Computed values

At the r²SCAN level, HfCu12 (I4/mmm) shows a cell volume per atom of 12.4 A^3/atom.

At the r²SCAN level, Au2Yb (I4/mmm, tetragonal) shows a maximum sphere-projected spin moment of 0.34 μB.

According to r²SCAN, MnSb2Zr (C2/m, monoclinic) has an E_f of -0.44 eV atom⁻¹.

At the r²SCAN+U+rVV10 shifted to the HSE06 gap level, Br8MnPb2Sn (P2/m, monoclinic) shows an energy at which direct absorption first reaches 1 per micrometre of 3.38 eV, a computed optical absorption onset relative to E_g of 0.34 eV, an energy at which direct absorption first reaches 10 per micrometre of 3.53 eV, a direct optical absorption coefficient α at λ = 589 nm of 0.00 per μm and a photovoltaic efficiency limit of a 0.5 μm film from direct optical transitions of 1.7 %.

At the r²SCAN level, AuRh3Y4 (P4/mmm, tetragonal) shows an Im ε_inter at ħω = 3 eV of 9.1 and an Im ε_inter at ħω = 5 eV of 8.2.

According to r²SCAN+rVV10, Sc2Te3 (Fdd2, orthorhombic) has a cell volume per atom of 30.6 A^3/atom. Experiment gives Sc2Te3 (Fddd) a volume of 29.41 Å³/atom (298 K, diffraction).

At the r²SCAN+U level, ZnNi2SbO6 (R3) shows a C11 of 308 GPa, a C12 of 148 GPa, a C13 of 117 GPa, a C33 of 257 GPa, a C44 of 54.1 GPa and a C14 of 13.4 GPa.

At the r²SCAN level, BaMgGa2Si (Imm2) shows an Im ε_inter at ħω = 3 eV of 18 and an Im ε_inter at ħω = 5 eV of 6.1.